Computed values

Crystal; Space group; Case; Method; Remark; Result; lab value
GaAl2N3; P4/nmm; +1.2% biaxial strain in the (110) plane; HSE06 hybrid DFT; -; calculated E_g (direct) 3.732 eV; GaAl2N3 (alloy, P63mc): band gap 4.87 eV (film, optical transmittance and reflectance)
Cu2CdSiSe4; Pmn21, No. 31; +1% uniaxial strain along [010]; HSE06 hybrid DFT; -; "longest Se–X distance (X = first-shell neighbor) 2.684 angstrom; average transverse strain -0.292 %"; -
GaAl2PSb2; P3m1, No. 156; +3.6% biaxial strain in the (0001) plane; DFT (PBEsol); -; calculated E_g 0.00 eV; -
ZrNbAl; P63/mmc, No. 194; -; SevenNet-l3i5 (machine-learned potential); -; formation enthalpy -0.27 eV atom⁻¹; -
WPtCd; P4/nmm, No. 129; -1.5% biaxial strain in the (001) plane; r2SCAN meta-GGA; without LO-TO splitting; highest-frequency Γ mode without LO–TO splitting 219 cm-1; -
Ta2TiC3; I4/mmm; -; PET-OMAD-S (machine-learned potential); -; formation enthalpy -0.83 eV atom⁻¹; -
CoPtF6; R-3; -0.8% biaxial strain in the (10-10) plane; DFT (PBEsol); -; mean atomic volume 12.3 Å³/atom; unstrained CoPtF6 (R-3): volume 12.46 Å³/atom (diffraction)
BaSrCa2As2O; I4mm, No. 107; -; DFT (PBEsol); doubtful; ε_s 22.6; -